{"compound": "rock-salt NaF", "space_group": "Fm-3m", "system": "-2% uniaxial strain along [110]", "method": "PBEsol", "remark": "without LO-TO splitting", "maximum zone-center phonon frequency (no LO-TO splitting) [cm-1]": 262, "observed": "unstrained NaF (Fm-3m): highest zone-centre phonon 250.5 cm⁻¹"}
{"compound": "RuCuAl4", "space_group": "#97", "method": "PBEsol", "remark": "without LO-TO splitting", "maximum zone-center phonon frequency (no LO-TO splitting) [cm-1]": 367}